First-principles data

rhombohedral barium bismuth bromide Ba$_{2}$BiBr [R-3m], (0001) in-plane biaxial strain of -3%, no out-of-plane cell relaxation | HSE06 hybrid DFT | theoretical lowest direct bandgap 1.366 eV | average in-plane stress (tensile positive) -1.886 GPa
orthorhombic CF$_{4}$ [Fdd2] | HSE06+D3(BJ) | theoretical lowest direct bandgap 11.80 eV
tetragonal lanthanum tantalum oxide LaTaO$_{4}$ [I4$_{1}$/a], at p = 20 GPa | LAK | theoretical lowest direct bandgap 5.336 eV
PbCl2-type CdF$_{2}$, +2% (010) biaxial strain | BLYP | theoretical lowest direct bandgap 2.900 eV; vs measured: unstrained CdF2 (Fm-3m): smallest direct gap 8.7 eV
low cristobalite (SiO$_{2}$) | DD-r2SCANH | theoretical lowest direct bandgap 10.50 eV; vs measured: SiO2 (P42/mnm): optical gap 8.75 eV (single crystal, 290 K, optical absorption threshold)
monoclinic strontium tin oxide Sr$_{2}$SnO$_{4}$ [P2$_{1}$/c] | PBE0 | theoretical lowest direct bandgap 4.817 eV; vs measured: Sr2SnO4 (Cmce): optical gap 4.6 eV (roughly, at an unstated temperature, by optical absorption)
beta-InSe, ε_[0001] = +2%, uniaxial | GW (G₀W₀@HSE06) | theoretical lowest direct bandgap 1.722 eV; vs measured: InSe (P63/mmc): band gap 1.34 eV (as the energy of the lowest free exciton, at 17 K, by optical absorption, on a single crystal)
Cd2Hg2ZnSe5 [I-4m2], +2% uniaxial strain along [001], other dimensions held | r2SCAN meta-GGA | theoretical lowest direct bandgap 0.217 eV
tetragonal copper indium tin telluride CuInSnTe$_{4}$ [I-4] | HSE06 hybrid DFT | theoretical lowest direct bandgap 1.164 eV | m$_{h}$* (harmonic average over directions) 0.228 m_0
trigonal GaAl$_{4}$BP$_{6}$ [P3m1], at the lattice parameters of GaAl$_{4}$BAs$_{6}$ | HSE06 hybrid DFT | theoretical lowest direct bandgap 1.388 eV
monoclinic PdPtGe$_{2}$S$_{6}$ [Cm] | HSE06 hybrid DFT | theoretical lowest direct bandgap 2.310 eV
monoclinic magnesium lead zinc telluride Mg$_{2}$PbZnTe$_{4}$ [Pm], at the lattice parameters of Mg$_{2}$HgZnTe$_{4}$ | MN12-SX | theoretical lowest direct bandgap 1.882 eV
cubic He [Im-3m], at p = 2 GPa | SCAN0 | theoretical lowest direct bandgap 23.56 eV
orthorhombic AlAsO$_{4}$ [C222$_{1}$], -2% (001) biaxial strain | GLLB-SC | theoretical lowest direct bandgap 7.735 eV
cubic magnesium iron hydride Mg$_{2}$FeH$_{6}$ [Fm-3m] | PBE0 | theoretical lowest direct bandgap 4.658 eV
CdZn4S2Se3 [Imm2] | revTPSS | theoretical lowest direct bandgap 1.337 eV
monoclinic hafnium zirconium molybdenum oxide HfZrMo$_{4}$O$_{16}$ [C2], (001) in-plane biaxial strain of +1%, no out-of-plane cell relaxation | GW (G₀W₀@r2SCAN) | theoretical lowest direct bandgap 4.661 eV | median energy of optical excitations 8.583 eV
monoclinic HgZn$_{4}$S$_{2}$Te$_{3}$ [Cm] | vdW-DF3-opt2 | theoretical lowest direct bandgap 0.417 eV
triclinic C$_{6}$H$_{8}$B$_{2}$O$_{4}$ [P-1] | evGW@r2SCAN | theoretical lowest direct bandgap 6.617 eV
cubic KCdF$_{3}$ | PBEsol+SOC | theoretical lowest direct bandgap 4.702 eV
monoclinic copper niobium oxide CuNbO$_{3}$ [P2$_{1}$/c], -1% (001) biaxial strain | evGW@r2SCAN | theoretical lowest direct bandgap 1.697 eV | median energy of optical excitations 5.725 eV; vs measured: unstrained CuNbO3 (C2/m): smallest direct gap 2.09 eV (powder, diffuse reflectance)
trigonal Ag$_{2}$C$_{2}$N$_{2}$TeSe [P3m1] | HSE06 hybrid DFT | theoretical lowest direct bandgap 2.248 eV
trigonal sodium scandium selenide NaScSe$_{2}$ [P3m1], at the lattice parameters of CuScSe$_{2}$ | HSE06 hybrid DFT | theoretical lowest direct bandgap 3.172 eV | m$_{h}$* (harmonic average over directions) 0.805 m_0
trigonal HgCd$_{3}$Se$_{3}$Te [P3m1], at the lattice parameters of HgZn$_{3}$Se$_{3}$Te | HISS | theoretical lowest direct bandgap 0.947 eV
tetragonal Rb$_{2}$TeO$_{2}$F$_{4}$ [I4/m] | evGW@r2SCAN | theoretical lowest direct bandgap 8.534 eV | median energy of optical excitations 18.81 eV
monoclinic Al$_{2}$In$_{6}$P$_{2}$Sb$_{5}$As [Cm] | HSE06 hybrid DFT | theoretical lowest direct bandgap 0.649 eV
rhombohedral lead tin oxide PbSnO$_{3}$ [R-3], at the lattice parameters of CaSnO$_{3}$ | HSE12s | theoretical lowest direct bandgap 3.363 eV; vs measured: unstrained PbSnO3 (Fd-3m): band gap 2.8 eV (powder, UV-vis diffuse reflectance)
triclinic C$_{6}$H$_{8}$N$_{10}$O$_{10}$ [P-1], -1.6% (010) biaxial strain | r2SCAN+D3(BJ) | theoretical lowest direct bandgap 2.574 eV
rhombohedral GeSb$_{6}$S$_{10}$ [R-3m], at p = 1.5 GPa | B1WC | theoretical lowest direct bandgap 0.729 eV
tetragonal Al$_{2}$CS [P-4m2] | HSE06 hybrid DFT | theoretical lowest direct bandgap 2.264 eV | m$_{h}$* (harmonic average over directions) 0.468 m_0
α-PbO2-type SnO$_{2}$ [Pbcn] | HSE06 hybrid DFT | theoretical lowest direct bandgap 3.203 eV | median energy of optical excitations 11.14 eV; vs measured: SnO2 (Pbcn): band gap 3.74 eV (film, optical transmission)
monoclinic LuAgSSe [C2/m] | r2SCAN meta-GGA | theoretical lowest direct bandgap 2.211 eV